compound & space group & system & method & mean atomic volume [A^3/atom] & experiment \\
\hline
GeSi2 & C2/m & +1.5% uniaxial strain along [100] & Tersoff (force field) & 21.0 & - \\
TlMn3Fe4O12 & C2/m & - & PBE+U & 10.8 & - \\
1T-PtSe$_{2}$ & P-3m1 & under biaxial strain of -1% in the (0001) plane & vdW-DF-cx & 19.9 & unstrained PtSe2 (P-3m1): volume 20.18 Å³/atom (diffraction) \\
TaZrN$_{2}$ & P-6 & - & PET-OMAD-S (machine-learned potential) & 11.9 & - \\